According to PBE+D3(BJ), the (010) surface of AlBNP [No. 8] (7.7 Å slab) has a computed smallest valence-to-conduction band gap at the same k-point of 0.569 eV. According to GGA-PBEsol, the (001) surface of chlorargyrite (AgCl) (10.9 Å slab) has a computed smallest valence-to-conduction band gap at the same k-point of 2.155 eV. When bulk AgCl (Fm-3m) is measured, the smallest direct gap is 5.1 eV (roughly, at an unstated temperature, from the absorption edge). According to HSE06@PBE, the (110) surface of zinc-blende GaP [F-43m] (9.6 Å film) has a computed smallest valence-to-conduction band gap at the same k-point of 2.377 eV. Experiment gives bulk GaP (zincblende, F-43m) a smallest direct gap of 2.89 eV (0 K). At the DFT-LDA level, the (112̄0) surface of InAlAsSb [No. 156] (6.4 Å slab) shows a computed smallest valence-to-conduction band gap at the same k-point of 0.812 eV. According to DFT-LDA, the (112̄0) surface of Zn₃SSe₂ [No. 156] (6.0 Å slab) has a computed smallest valence-to-conduction band gap at the same k-point of 2.219 eV. At the PBEsol+D3(BJ) level, the (001) surface of rock-salt CaTe [Fm-3m] (15.7 Å film) shows a computed smallest valence-to-conduction band gap at the same k-point of 1.515 eV. According to optB88-vdW, the (110) surface of zinc-blende SnGe (d_slab = 6.6 Å, hydrogen termination) has a computed smallest valence-to-conduction band gap at the same k-point of 0.990 eV. At the HSE03 level, the (112̄0) surface of CuPt-ordered InAlP₂ (10.0 Å slab) shows a computed smallest valence-to-conduction band gap at the same k-point of 1.943 eV. When Al0.5In0.5P (alloy, F-43m) is measured, the smallest direct gap is 2.61 eV (film, 6e+17 carriers per cm³, p-type cladding layer in laser structure, photoreflectance).